## LiNaTe2Zn (P3m1, #156)
SevenNet-0+D3(BJ) (machine-learned potential) results
volume per atom: 25.0 Å³ per atom

## Lu3Sc3Al2N (Fmm2)
r2SCAN results
volume per atom: 20.7 Å³ per atom

## α-ThSi2-type lanthanum disilicide (I4_1/amd, #141)
PET-OMat-S (machine-learned potential) results
volume per atom: 21.7 Å³ per atom

## ZrSi2 (zirconium disilicide) (P6_222, #180)
MS-B86bl results
volume per atom: 16.6 Å³ per atom
experiment: ZrSi2 (Cmcm): volume = 16.71 Å³/atom (diffraction)

## Zn2Hg2SSe3 (R3m)
PET-MAD-S 1.6 (machine-learned potential) results
volume per atom: 25.2 Å³ per atom

## Hf2V2C3 (C2/m)
r2SCAN results
volume per atom: 12.0 Å³ per atom

## NbNiRu2 (P4/mmm, #123), (100) in-plane biaxial strain of -2.4%
r2SCAN results
volume per atom: 13.4 Å³ per atom

## MoNb4Re (Cmmm, #65), pressure: 1.5 GPa
r2SCAN results
volume per atom: 16.8 Å³ per atom

## phi-AgIn2, +0.75% uniaxial strain parallel to [001]
HISS results
volume per atom: 22.5 Å³ per atom
experiment: unstrained AgIn2 (I4/mcm): volume = 22.17 Å³/atom (diffraction)

## FeHOSe (Pm, #6)
r2SCAN results
volume per atom: 13.9 Å³ per atom

## AuNaO4Sr2 (P4/mmm, #123)
HSE06 results
volume per atom: 14.8 Å³ per atom

## BaHgSi (P63/mmc)
r2SCAN results
volume per atom: 29.7 Å³ per atom